Formula & Symmetry & Theory & Remark & Top optical phonon [cm-1] & expt. \\
\hline
chalcopyrite BeCN2 & I-42d, No. 122 & r²SCAN & without LO-TO splitting & 1109 & - \\
Mg6SbPN2 & I-42m, No. 121 & r²SCAN & without LO-TO splitting & 509 & - \\
Y2AgNaS4 & P2/m, No. 10 & r²SCAN & without LO-TO splitting & 287 & - \\
sodium tetrafluoroaurate(III) & P4/mbm, No. 127 & r²SCAN & without LO-TO splitting & 591 & - \\
α-gallium germanium telluride & - & r2SCAN+rVV10 & without LO-TO splitting & 296 & highest zone-centre phonon 296 cm⁻¹ (alpha, trigonal layered, 300 K, Raman scattering) \\
RaSbO3 & Fm-3m, No. 225 & r²SCAN & without LO-TO splitting & 587 & - \\
AlLiSiS4 & I-4, No. 82 & r²SCAN & without LO-TO splitting & 532 & - \\
HfAs2O7 & R-3 & r²SCAN & without LO-TO splitting & 1032 & - \\